Within PET-MAD-S 1.6 (machine-learned potential), columbite TiO2 (-1% uniaxial strain parallel to [010]) is found to have an atomic volume of 10 A^3/atom. Experimentally, unstrained TiO2 (P42/mnm) has a volume of 10.38 Å³/atom (diffraction).
Within DFT-PBEsol, CaGa2 (space group P6_3/mmc) (-1% biaxial strain parallel to (0001)) is found to have an atomic volume of 20 A^3/atom.
ordered Sn0.625Ge0.125Si0.25 (space group Cm) was studied in DFT (r2SCAN), where its atomic volume equals 29 A^3/atom.
Within MACE-MPA-0 (machine-learned potential), NdYAu2Bi4 (space group P4mm) is found to have an atomic volume of 27 A^3/atom.